Simulation summary

We ran r2SCAN meta-GGA on HfBi2CaO6 (R3) and found that its average volume per atom is 14.9 Å³ per atom. We ran LAK on Cu3Au-type Mn3Ge (+1.6% biaxial strain in the (111) plane, other dimensions held) and found that its D(E) averaged from about 0.2 eV below to about 0.2 eV above EF is 0.993 states/eV per atom, its avg. Fermi velocity vF is 3.161 10⁵ m/s, its spin polarisation in the vicinity of the Fermi level is -34.18 % and its largest local magnetic moment (spin contribution) is 3.509 μ_B. Experimentally, unstrained Mn3Ge (Pm-3m) has an ordered moment of 0.87 μB (powder, for Mn, saturation magnetisation per Mn).